Simulation summary

With HSE, we obtain for RbKIn2PbSn in #44 a mean atomic volume of 35.8 Å^3/atom. Calculations on hexagonal Y$_3$Pt$_2$NiGa$_3$ in P$\bar{6}$2m, no. 189 with r²SCAN yield a mean atomic volume of 19.0 Å^3/atom. Calculations on tetragonal Y$_4$Ga$_2$O in I4/mmm, no. 139 with MACE-MPA-0 (machine-learned potential) yield a mean atomic volume of 23.2 Å^3/atom. With optB88-vdW, we obtain for beta-V2O5 in P21/m (+2.4% biaxial strain in the (001) plane) a mean atomic volume of 11.8 Å^3/atom. In the lab, unstrained V2O5 (Pmmn) shows a volume of 12.65 Å³/atom (diffraction). With PET-OMat-S (machine-learned potential), we obtain for BeHgCdSe3 in Imm2 a mean atomic volume of 25.4 Å^3/atom. With HSE06+D3(BJ), we obtain for CdI2-type ZrTe$_2$ (ε_[1$\bar{1}$00] = +3%, uniaxial) a mean atomic volume of 28.3 Å^3/atom. With r²SCAN, we obtain for tetragonal LaTaN$_2$Te in P4mm, no. 99 a mean atomic volume of 20.8 Å^3/atom. With HSE, we obtain for ScPtNiIn in I-4m2 a mean atomic volume of 16.5 Å^3/atom. With TM, we obtain for rhombohedral Ta$_2$GaSi in R3m, no. 160 a mean atomic volume of 17.1 Å^3/atom. With GGA-PBEsol, we obtain for Pt9Cd2In in P-3m1 a mean atomic volume of 15.8 Å^3/atom. Calculations on 4H-Ge (ε_[11$\bar{2}$0] = -1.6%, uniaxial) with Tersoff (force field) yield a mean atomic volume of 22.4 Å^3/atom. As measured, unstrained Ge (Fd-3m) has a volume of 22.64 Å³/atom (298 K, diffraction). Calculations on tetragonal InF in P4/nmm, no. 129 with rVV10 yield a mean atomic volume of 20.2 Å^3/atom. Calculations on trigonal Fe$_2$Al in P$\bar{3}$m1, no. 164 with GAM yield a mean atomic volume of 12.7 Å^3/atom. Calculations on half-Heusler TiPtGe with SevenNet-l3i5 (machine-learned potential) yield a mean atomic volume of 17.9 Å^3/atom. With PET-MAD-S 1.6 (machine-learned potential), we obtain for rhombohedral Pb$_2$MgSnTe$_4$ in R3m, no. 160 a mean atomic volume of 32.2 Å^3/atom. Calculations on tetragonal SrNiSn$_2$Si in I4mm, no. 107 with optB86b-vdW yield a mean atomic volume of 22.0 Å^3/atom. Calculations on HfZn2Ge in P4/mmm with DFT-LDA yield a mean atomic volume of 15.3 Å^3/atom. With rMS-RPBEl, we obtain for monoclinic La$_3$AgO$_6$ in P2/m, no. 10 a mean atomic volume of 15.8 Å^3/atom. Calculations on monoclinic KC$_2$N$_2$Br in C2/m, no. 12 with WC yield a mean atomic volume of 25.4 Å^3/atom. With GFN1-xTB (tight binding), we obtain for Nb7Au in P4/mmm (at 4 GPa) a mean atomic volume of 17.3 Å^3/atom. Calculations on cubic WMoNiAl in F$\bar{4}$3m, no. 216 with SOGGA11 yield a mean atomic volume of 14.6 Å^3/atom. Calculations on rhombohedral Fr$_4$ZnSb$_2$ in R$\bar{3}$m, no. 166 with B1WC yield a mean atomic volume of 52.5 Å^3/atom. With HSE, we obtain for HfMnGa in I4mm a mean atomic volume of 15.5 Å^3/atom. With DFT-LDA, we obtain for hexagonal Mg$_3$Ir$_2$RhSn$_3$ in P$\bar{6}$2m, no. 189 a mean atomic volume of 17.3 Å^3/atom.